Calculated properties

We ran r2SCAN on the (010) surface plane of double perovskite Ca2AlTaO6 (d_slab = 5.4 Å) and found that its ionization energy is 5.22 eV.

We ran r2SCAN on orthorhombic Fe3Co2Pt4Ni (space group Pmm2) and found that its mean density of states in a window of roughly ±0.4 eV centred on EF is 0.684 states/eV per atom, its spin polarisation near the Fermi level is -55.93 % and its largest local spin magnetic moment μ_spin is 3.193 μB.

When fergusonite YNbO4 (space group C2/c) is calculated with M06-SX, the calculated largest gap near EF is 5.860 eV and the calculated HOMO-LUMO gap is 5.860 eV. When it is measured, the band gap is 4.4 eV (transmittance).

When CdGeO3 ilmenite (space group R-3) is calculated with HSE06, the mass density is 6.806 g/cc, the mean nearest-neighbour (NN) spacing is 1.948 Å, the a-axis length is 5.112 Å, the unit-cell edge length c is 15.07 Å and the Ge–neighbour distance averaged over the 6 closest atoms is 1.909 Å. Experimentally, it has a = 5.099, c = 14.932 Å (structure refinement). Experimentally, CdGeO3 (diopside type, C2/c) has a density of 5.7 g/cm³ (direct density measurement).